According to r²SCAN, LuNbN2 (P6_3/mmc, no. 194) has a B0 of 260 GPa.
At the BEEF-vdW level, RuCo3Ni3 (R3m, no. 160) shows a DOS within ~0.2 eV of EF of 1.387 states/eV per atom, a spin polarisation in the vicinity of the Fermi level of -54.34 % and a maximum site-projected spin moment of 1.725 μB.
At the r2SCAN+rVV10 level, Fe4PtNi (P6/mmm, no. 191) shows a theoretical band gap of 0.00 eV.
According to PET-OMAD-S+D3(BJ) (machine-learned potential), PbHg2BeTe4 (R3m, no. 160) has a formation energy per atom of -0.02 eV atom⁻¹.
At the LDA level, ordered Hg0.375Mg0.625S0.875Se0.125 (P3m1, no. 156) shows a hole effective mass (harmonic mean over directions) of 0.401 m_0.
According to r²SCAN, CoSi2 (cobalt disilicide) (C2/m, no. 12) has a formation energy per atom of -0.24 eV atom⁻¹. Measurements on CoSi2 (Fm-3m) find a formation enthalpy of -24.6 kcal/mol (298 K).
At the SevenNet-0 (machine-learned potential) level, InRhCo2C (P4/mmm) shows an elastic tensor component C44 of 29.87 GPa, a polycrystalline Poisson's ratio ν (Hill average) of 0.387, a longitudinal wave speed cL in a polycrystal of 5.530 km/s, a speed of sound (shear waves, polycrystal) of 2.373 km/s and a θD from elastic constants of 346.9 K.
According to r²SCAN, Nb6MoRu (I4/mmm, no. 139) has a formation energy per atom of -0.18 eV atom⁻¹.
According to PBEsol+D3, C16H14IN3S2 (P1, no. 1) has a theoretical band gap of 2.53 eV.
At the N12 level, Pb6SSe4Te (P3m1, no. 156) (-1.2% (0001) biaxial strain) shows an atomic volume of 29.0 Å3/atom.
According to rev-vdW-DF2, ordered ZrS0.5Se1.25Te0.25 (P3m1, no. 156) (-1.5% (0001) biaxial strain) has a DOS within ~0.4 eV of EF of 0.220 states/eV per atom, an E(ε) − E(0) of 4.787 meV atom⁻¹ and an average in-plane stress (σxx + σyy)/2 (tensile > 0) of -2.034 GPa.
At the GGA-PBEsol level, Na2InBiI6 (R3, no. 146) (-1% (0001) biaxial strain) shows a hole effective mass (harmonic mean over directions) of 0.338 m_0, an E(ε) − E(0) of 0.399 meV atom⁻¹ and an average in-plane stress (σxx + σyy)/2 (tensile > 0) of -0.138 GPa.
At the BLYP level, Sr2FeNbO6 (strontium iron niobate) (C2/m, no. 12) (remark: not the ground state) shows a magnetization M of 0.50 Bohr magnetons per atom.
At the GGA-PBEsol level, LaRu2Ge (Cmcm, no. 63) shows a theoretical band gap of 0.00 eV.
According to GGA-PBEsol, Mn2FeAs (F-43m, no. 216) (ε_biax = +3% in the (110) plane, all other strains zero) (remark: doubtful) has a DOS within ~0.2 eV of EF of 0.781 states/eV per atom, a mean carrier speed at the Fermi energy of 1.636 10⁵ m/s, a spin polarisation in the vicinity of the Fermi level of 96.24 %, a maximum site-projected spin moment of 2.739 μB, an E_MAE (easy axis > 0) of 0.006 meV atom⁻¹ and a magnetocrystalline anisotropy energy density (positive for an easy axis) of 0.077 MJ/m³.
At the HSE level, NaCaIrH6 (P4/nmm, no. 129) (-0.8% (001) biaxial strain) shows an a-axis lattice constant of 5.103 Å, a unit-cell parameter c of 7.273 Å, a ρ of 4.583 g/cm³, an avg. NN distance rNN of 1.862 Å, a shortest Ca nearest-neighbour distance of 2.516 Å and a longest Ca–neighbour distance in the first coordination sphere of 2.551 Å.
At the PET-OMat-S (machine-learned potential) level, Cd2Cu4S5Se (P3m1) shows an elastic tensor component C44 of 9.20 GPa, a polycrystalline Poisson's ratio ν (Hill average) of 0.400, a longitudinal wave speed cL in a polycrystal of 4.203 km/s, a speed of sound (shear waves, polycrystal) of 1.718 km/s and a θD from elastic constants of 211.3 K.
At the PET-OMat-S (machine-learned potential) level, ordered K0.5Rb0.5CdSbCl6 (C2, no. 5) (remark: without LO-TO splitting) shows a highest optical phonon frequency at Γ of 241 cm⁻¹.
At the HSE level, Sr2CaGa2P4 (P1, no. 1) (uniaxial [100] strain of +1.5%, laterally clamped) shows a theoretical Eg (direct) of 1.918 eV.
At the SevenNet-l3i5 (machine-learned potential) level, LiSr2CuO4 (P4/mmm, no. 123) (in the LiSr2AgO4 lattice) shows an elastic tensor component C44 of 31.81 GPa, a polycrystalline Poisson's ratio ν (Hill average) of 0.238, a longitudinal wave speed cL in a polycrystal of 5.183 km/s, a speed of sound (shear waves, polycrystal) of 3.041 km/s and a θD from elastic constants of 412.6 K.
At the GGA-PBEsol level, MgScZn (P4/nmm, no. 129) shows an elastic tensor component C33 of 87.09 GPa, an elastic tensor component C44 of 61.36 GPa, a polycrystalline Poisson's ratio ν (Hill average) of 0.217, a longitudinal wave speed cL in a polycrystal of 5.402 km/s, a speed of sound (shear waves, polycrystal) of 3.248 km/s and a θD from elastic constants of 398.1 K.
According to TASK, α-PbO (P4/nmm) (+4.5% shear strain between [100] and [001]) has a hole effective mass (harmonic mean over directions) of 2.570 m_0.
At the SevenNet-l3i5 (machine-learned potential) level, CrRh4RuAl2 (P4/mmm, no. 123) shows a B0 of 202 GPa.
According to HSE, CaCoOS (Cmc2_1, no. 36) has a magnetization M of 0.00 Bohr magnetons per atom.
At the HSE level, scheelite-type lanthanum arsenate shows an atomic volume of 13.3 Å3/atom.
At the TM level, HfTa2S2Se4 (P3m1, no. 156) (remark: doubtful: it includes the strain energy of another functional's geometry) shows a formation energy per atom of -1.05 eV atom⁻¹.
At the GGA-PBEsol level, ordered Hg0.75Zn0.25S0.5Se0.5 (Cmm2, no. 35) (-2% uniaxial deformation along [100]) shows an atomic volume of 25.3 Å3/atom.
At the LDA level, CeRu2As2 (I4/mmm, no. 139) shows a magnetization M of 0.07 Bohr magnetons per atom. In experiments on CeRu2As2 (I4/mmm), the saturation moment per atom is 0.234 μB (powder, in a saturating field, along c, 2 K, high-field magnetisation along the easy axis).
According to r²SCAN, LiCa5Ag5Sn (Imm2, no. 44) has a DOS within ~0.4 eV of EF of 0.507 states/eV per atom.
At the LDA level, Pb2SnTi3O9 (Cmmm, no. 65) (remark: doubtful) shows a conduction-band effective mass of 0.61 m_0.
According to GGA-PBEsol, CuAuBi2Te6 (Cm) (+2.4% uniaxial strain along [001], other dimensions held) has an E(ε) − E(0) of 4.065 meV atom⁻¹ and a uniaxial stress σ (positive in tension) of 1.647 GPa.
According to GGA-PBEsol, CsScS2 (P6_3/mmc, no. 194) (at 1.5 GPa) has an atomic volume of 24.1 Å3/atom.